Calculated properties

Compound & Space group & Case & lab value & Functional & Remark & Result \\
\hline
Hf3MoCN3 & Amm2 & - & - & r2SCAN meta-GGA & - & density of states within about 0.2 eV of the Fermi energy 0.300 states/eV per atom \\
Sr2AgGa & Fm-3m & - & - & revTPSS & - & density of states within about 0.2 eV of the Fermi energy 0.791 states/eV per atom; Fermi-surface average of vF 4.326 10⁵ m/s \\
HfZrNbTe6 & P3m1 & -1.6% (0001) biaxial strain & - & HSE03 & - & density of states within about 0.2 eV of the Fermi energy 0.392 states/eV per atom \\
ZrSi2CGe2 & Imm2 & +3% biaxial strain in the (100) plane & - & HSE06 hybrid DFT & - & density of states within about 0.2 eV of the Fermi energy 0.237 states/eV per atom \\
TiNiGa & P-62m & +1% (10-10) biaxial strain & - & r2SCAN meta-GGA & - & density of states within about 0.2 eV of the Fermi energy 0.576 states/eV per atom; energy difference ΔE with respect to the unstrained lattice 2.301 meV per atom; average in-plane stress (tensile positive) 2.537 GPa \\
Ru2Co3Ag & P4/mmm & - & - & vdW-DF2 & doubtful & density of states within about 0.2 eV of the Fermi energy 1.499 states/eV per atom \\
CaIr2C2 & Fddd & - & - & OFR2 & - & density of states within about 0.2 eV of the Fermi energy 0.413 states/eV per atom \\
Sc2Al3 & P4/m & - & - & optB88-vdW & - & density of states within about 0.2 eV of the Fermi energy 0.655 states/eV per atom \\
BaPtBiO6 & P312 & uniaxially strained by -1% along [11-20] & - & DFT (PBEsol) & - & density of states within about 0.2 eV of the Fermi energy 0.831 states/eV per atom; energy difference ΔE with respect to the unstrained lattice 0.434 meV per atom; uniaxial stress σ (positive in tension) -0.827 GPa \\
Li2AuCu3 & P4/mmm & fixed Pd2AuCu3 cell & - & optPBE-vdW & - & density of states within about 0.2 eV of the Fermi energy 0.309 states/eV per atom \\
Ti3NbC2N2 & Cmmm & - & - & HISS & - & density of states within about 0.2 eV of the Fermi energy 0.276 states/eV per atom \\
HfTiSi & I4/mmm & - & - & WC & - & density of states within about 0.2 eV of the Fermi energy 0.881 states/eV per atom \\
IrO2 & P42/mnm & -2% uniaxial strain along [100] & - & r2SCAN meta-GGA & - & density of states within about 0.2 eV of the Fermi energy 0.478 states/eV per atom; energy difference ΔE with respect to the unstrained lattice 1.328 meV per atom; uniaxial stress σ (positive in tension) -1.992 GPa \\
Fe5Ir & C2/m & - & - & MGGAC & - & density of states within about 0.2 eV of the Fermi energy 0.477 states/eV per atom; spin polarization ratio near the Fermi energy -26.11 %; largest on-site spin moment 2.885 μ_B \\
La2Pt4ZnAg3 & C222 & (100)-plane biaxial strain: +2%, cell clamped out of plane & - & r2SCAN meta-GGA & - & density of states within about 0.2 eV of the Fermi energy 0.330 states/eV per atom; energy difference ΔE with respect to the unstrained lattice 12.48 meV per atom; average in-plane stress (tensile positive) 4.599 GPa \\
CoCuAl & I4mm & uniaxially strained by -1.2% along [110] & - & HISS & - & density of states within about 0.2 eV of the Fermi energy 0.261 states/eV per atom; Fermi-surface average of vF 7.990 10⁵ m/s \\
HfPdNi & I4mm & - & - & r²SCAN+rVV10 & - & density of states within about 0.2 eV of the Fermi energy 0.666 states/eV per atom; Fermi-surface average of vF 3.853 10⁵ m/s; intraband plasma frequency ωp (isotropic average) 4.775 eV; intraband plasma frequency ωp (E ∥ ab) 5.333 eV; c-axis unscreened plasma energy 3.394 eV; bulk resistivity × MFP, directional mean 10.32 10⁻¹⁶ Ω m² \\
TiRh5 & Cmmm & -2% uniaxial strain along [001] & - & HSE06 hybrid DFT & - & density of states within about 0.2 eV of the Fermi energy 0.666 states/eV per atom; energy difference ΔE with respect to the unstrained lattice 5.094 meV per atom; uniaxial stress σ (positive in tension) -5.809 GPa \\
CdCuSb2 & Amm2 & fixed AuCuSb2 cell & - & r2SCAN meta-GGA & - & density of states within about 0.2 eV of the Fermi energy 0.300 states/eV per atom; Fermi-surface average of vF 11.08 10⁵ m/s; intraband plasma frequency ωp (isotropic average) 6.983 eV; bulk resistivity × MFP, directional mean 12.76 10⁻¹⁶ Ω m² \\
ZrTiSe4 & P2/m & -1.5% biaxial strain in the (100) plane & - & r²SCAN+D3(BJ) & - & density of states within about 0.2 eV of the Fermi energy 0.119 states/eV per atom; energy difference ΔE with respect to the unstrained lattice 4.778 meV per atom; average in-plane stress (tensile positive) -2.133 GPa \\
FeB & Cmcm & -1.2% (001) biaxial strain & unstrained FeB (Pnma): ordered moment = 1.1 μB (for Fe, 4 K, magnetisation) & r²SCAN+SOC & - & density of states within about 0.2 eV of the Fermi energy 0.481 states/eV per atom; largest on-site spin moment 1.975 μ_B; highest atom-resolved orbital moment mL in absolute value 0.022 μ_B \\
NbTiN & P4/nmm & - & - & AM05 & - & density of states within about 0.2 eV of the Fermi energy 0.384 states/eV per atom \\
L12 VIr3 & - & - & - & r²SCAN+SOC & - & density of states within about 0.2 eV of the Fermi energy 0.497 states/eV per atom \\
Sb3Se2 & I4/mmm & - & - & SCAN+rVV10 & - & density of states within about 0.2 eV of the Fermi energy 0.498 states/eV per atom \\
InCrO2 & R-3m & +1.5% (11-20) biaxial strain & - & r2SCAN meta-GGA & - & density of states within about 0.2 eV of the Fermi energy 0.043 states/eV per atom; largest on-site spin moment 2.608 μ_B; energy difference ΔE with respect to the unstrained lattice 6.324 meV per atom; average in-plane stress (tensile positive) 5.148 GPa \\
MgIr2Sn2 & P-3m1 & (11-20)-plane biaxial strain: +1.5%, cell clamped out of plane & - & DFT (PBEsol) & - & density of states within about 0.2 eV of the Fermi energy 0.414 states/eV per atom; energy difference ΔE with respect to the unstrained lattice 8.372 meV per atom; average in-plane stress (tensile positive) 4.621 GPa \\
CrB-type VB & - & +1.2% (100) biaxial strain & - & HSE06 hybrid DFT & - & density of states within about 0.2 eV of the Fermi energy 0.220 states/eV per atom; Fermi-surface average of vF 4.866 10⁵ m/s; energy difference ΔE with respect to the unstrained lattice 5.403 meV per atom; average in-plane stress (tensile positive) 8.067 GPa \\
NbWS2Te2 & P3m1 & - & - & r2SCAN meta-GGA & - & density of states within about 0.2 eV of the Fermi energy 0.598 states/eV per atom \\
CaSn2Bi & P4/mmm & - & - & HSE06 hybrid DFT & - & density of states within about 0.2 eV of the Fermi energy 0.484 states/eV per atom \\
ordered PbSi0.25Ge0.75 & P3m1 & -2.25% (10-10) biaxial strain & - & optB88-vdW & - & density of states within about 0.2 eV of the Fermi energy 0.219 states/eV per atom; energy difference ΔE with respect to the unstrained lattice 7.634 meV per atom; average in-plane stress (tensile positive) -1.651 GPa \\
BaIn2O2 & I41/amd & - & - & r2SCAN meta-GGA & - & density of states within about 0.2 eV of the Fermi energy 0.523 states/eV per atom \\
Mg6In2N & P4/mmm & - & - & HSE06 hybrid DFT & doubtful: the average over energy may be far from the value at the Fermi level itself, and can even change the other way & density of states within about 0.2 eV of the Fermi energy 0.272 states/eV per atom \\